Calculated properties

In the lab, unstrained MgSiO3 (R-3) shows a volume of 8.75 Å³/atom (diffraction). Calculations on akimotoite (MgSiO₃) (R3̄, no. 148) (+4.5% strain applied along the [0001] axis) with PBEsol yield an atomic volume of 9.1 Å³ per atom.